{"formula": "tetragonal AlLi₂S₄Y", "sg": "I4̄2m", "xc": "DFT (r2SCAN)", "incompressibility [GPa]": 52}
{"formula": "BiSnTe", "sg": "P-3m1", "xc": "DFT (r2SCAN)", "incompressibility [GPa]": 44}
{"formula": "Be2Si8C9", "sg": "P-4m2", "xc": "DFT (r2SCAN)", "incompressibility [GPa]": 225}
{"formula": "monoclinic Mo₂O₇Sr", "sg": "C2/c", "xc": "DFT (r2SCAN)", "incompressibility [GPa]": 12}
{"formula": "FeOF", "sg": "P-6m2", "xc": "r2SCAN+U", "incompressibility [GPa]": 150}
{"formula": "monoclinic Ag₂Br₂CaO₂", "sg": "C2/m", "xc": "r2SCAN+rVV10", "incompressibility [GPa]": 60}
{"formula": "hexagonal AlCu₆Si", "sg": "P6̄m2", "xc": "DFT (r2SCAN)", "incompressibility [GPa]": 157}
{"formula": "Ba6ZrO8", "sg": "Fm-3m", "xc": "r2SCAN+rVV10", "incompressibility [GPa]": 83}
{"formula": "CdSiO3", "sg": "P21/c", "xc": "DFT (r2SCAN)", "incompressibility [GPa]": 118}
{"formula": "Mg3Sb2", "sg": "C2/m", "xc": "DFT (r2SCAN)", "incompressibility [GPa]": 41, "observed": "Mg3Sb2 (trigonal CaAl2Si2-type, P-3m1): bulk modulus 38 GPa (300 K, equation of state fit to powder XRD)"}
{"formula": "Tm11S15", "sg": "C2/m", "xc": "DFT (r2SCAN)", "incompressibility [GPa]": 65}
{"formula": "monoclinic Al₃GaTe₆", "sg": "Pm", "xc": "DFT (r2SCAN)", "incompressibility [GPa]": 26}